Simulation summary

rVV10 predicts that ZrNb2ReS8 (P3m1) (+1.6% biaxial strain in the (0001) plane, other dimensions held) (remark: doubtful) has a density of states N(E) averaged over approximately EF ± 0.4 eV of 0.557 states/eV per atom.

DFT (PBEsol) predicts that IrCu (No. 166) (remark: doubtful) has a ρ(300 K) of 11.7 μΩ·cm.

DFT (LDA) gives ordered PbS0.8Se0.2 (No. 166) a lowest optical-branch frequency at the BZ center (negative for an imaginary mode) of 34.59 1/cm.

DFT (PBEsol) gives Au3Ag (Pmm2) (at 1.5 GPa) a density of states N(E) averaged over approximately EF ± 0.2 eV of 0.334 states/eV per atom and a mean Fermi speed of 9.982 10⁵ m/s.

rev-vdW-DF2 gives InSiS3 (No. 162) an average volume per atom of 22.0 Å³ per atom.

DFT (r2SCAN) gives ordered Ge0.5Si0.5O2 (No. 20) a bulk modulus B0 of 16 GPa.

HSE06+D3 predicts that beta-GaS (P63/mmc) (+3% uniaxial strain along [11-20], other dimensions held) has a calculated Eg of 2.31 eV. When unstrained GaS (2H beta layered hexagonal, P63/mmc) is measured, the band gap is 2.58 eV (300 K, optical absorption).

SevenNet-0 (machine-learned potential) gives Sc2O2Te (No. 164) (remark: without LO-TO splitting) a highest-frequency Γ mode without LO–TO splitting of 447 1/cm.

DFT (r2SCAN) gives infinite-layer CaCuO2 (+1.5% [110] uniaxial strain) a density of states N(E) averaged over approximately EF ± 0.2 eV of 0.175 states/eV per atom, a mean Fermi speed of 6.738 10⁵ m/s, an energy difference ΔE with respect to the unstrained lattice of 2.678 meV per atom and a uniaxial tensile stress (negative in compression) of 4.937 GPa.

MACE-MPA-0+D3(BJ) (machine-learned potential) predicts that AgNb3O8 (C2/c) has an average volume per atom of 12.8 Å³ per atom. In experiments on AgNb3O8 (Ibam), the volume is 11.16 Å³/atom (diffraction).

DSH gives CdHg2S3 (No. 1) a calculated Eg of 1.75 eV.

DFT (PBEsol) gives BiSc3In2N6 (No. 156) a harmonic average of the effective mass of holes over crystal directions of 0.559 m_0.

optB86b-vdW predicts that Y2AlN3 (No. 71) (ε_biax = +0.8% in the (010) plane) has an energy difference ΔE with respect to the unstrained lattice of 1.682 meV per atom and an avg. in-plane stress (+ = tension) of 2.883 GPa.

PET-OMAD-S (machine-learned potential) gives AgV4GaC2 (No. 187) a C44 of 63.49 GPa, a Poisson's ratio (Voigt–Reuss–Hill average) of 0.300, a longitudinal wave velocity of the polycrystalline aggregate of 6.130 km s⁻¹, an isotropic aggregate VS of 3.274 km s⁻¹ and a θD from elastic constants of 477.3 K.

hybrid DFT (HSE06) predicts that ordered In0.25Ga0.75Sb (No. 8) has a calculated Eg of 0.37 eV. Measurements on In0.25Ga0.75Sb (alloy, F-43m) find a band gap of 0.5 eV (polycrystal, 300 K, electrical and optical).

M11 gives Cs3At2IBr3Cl3 (No. 8) (at the lattice parameters of Fr3At2IBr3Cl3) a calculated Eg of 7.67 eV.

DFT (PBEsol) gives ErCoAg (No. 74) an average volume per atom of 17.3 Å³ per atom.

DFT (PBEsol) gives Ba3SrAg4Se6 (No. 8) (ε_biax = -0.5% in the (100) plane) an average volume per atom of 26.4 Å³ per atom.

DFT (PBEsol) gives CsNaCdSnS4 (No. 82) (remark: without LO-TO splitting) a highest-frequency Γ mode without LO–TO splitting of 344 1/cm.

hybrid DFT (HSE06) predicts that InAl2N3 (No. 164) (under uniaxial strain of +3% in the [1-100] direction, other dimensions fixed) has a calculated Eg of 3.49 eV.

hybrid DFT (HSE06) gives LaPd2Al (No. 194) a calculated Eg of 0.00 eV.

DD-RSH-CAM predicts that Al4CO4 (No. 36) (+1% [010] uniaxial strain) has a calculated direct band gap of 6.829 eV.

DFT (r2SCAN) gives TeS (No. 1) (ε_biax = -1% in the (001) plane) (remark: doubtful: it relaxed to a cell whose proportions differ from the given one's by over 8%) a lowest optical-branch frequency at the BZ center (negative for an imaginary mode) of 48.76 1/cm, a ⟨ε∞⟩ of 9.820 and a n∞ (orientational average) of 3.134.

DFT (LDA) gives Na3Sr3AsSb2 (No. 189) an average volume per atom of 28.6 Å³ per atom.